Computed values

- CaHfNi2C2 (P-4m2), -2% biaxial strain in the (001) plane: DFT-LDA volume 13 Å3/atom
- 1T-titanium(IV) selenide (P3̄m1), ε_biax = +1.6% in the (0001) plane: r²SCAN+rVV10 volume 22 Å3/atom [experiment: unstrained TiSe2 (P-3m1): volume = 21.60 Å³/atom (diffraction)]
- InAlS3 (Cm): PBE+D3(BJ) volume 21 Å3/atom
- YGa3N4 (Pm): PET-OMat-S (machine-learned potential) volume 13 Å3/atom
- trigonal ordered InSe₀.₂₅S₀.₇₅ (P3̄m1), ε_biax = -1% in the (0001) plane: r²SCAN+D3(BJ) volume 27 Å3/atom
- CdZnSe2 (P-4m2): DFT (PBE) volume 27 Å3/atom
- rhombohedral PbTiCl₆ (R3): vdW-DF2 volume 28 Å3/atom
- monoclinic Ti₂GaSeS₂ (C2): DFT (PBEsol) volume 16 Å3/atom
- GaBN2 (P-62m): r²SCAN+rVV10 volume 11 Å3/atom
- rock-salt lead(II) telluride, ε_biax = -1.5% in the (110) plane: GFN1-xTB (tight binding) volume 30 Å3/atom [experiment: unstrained PbTe (Fm-3m): volume = 33.61 Å³/atom (298 K, diffraction)]
- rhombohedral ordered Mg₀.₂Zn₀.₈O (R3m), ε_biax = -0.75% in the (0001) plane: rigid-ion Morse (force field) volume 12 Å3/atom
- rhombohedral ordered In₀.₅Ga₀.₅P₀.₅As₀.₅ (R3m), uniaxial strain ε = +0.75% along [0001]: PET-OMat-S (machine-learned potential) volume 25 Å3/atom
- Fe3CoB4 (Pm), -2.4% uniaxial strain along [010]: SevenNet-l3i5 (machine-learned potential) volume 8 Å3/atom
- ferroelectric LiNbO3 (R3c), -0.5% uniaxial strain along [11-20]: r2SCAN meta-GGA volume 11 Å3/atom [experiment: unstrained LiNbO3 (R3c): volume = 10.62 Å³/atom (300 K, diffraction)]
- tetragonal NbSi₂C₃ (I4̄m2), uniaxial strain ε = -3% along [001]: r2SCAN meta-GGA volume 12 Å3/atom
- Ba2HgZnO4 (P2), +3% biaxial strain in the (100) plane: MACE-MPA-0 (machine-learned potential) volume 20 Å3/atom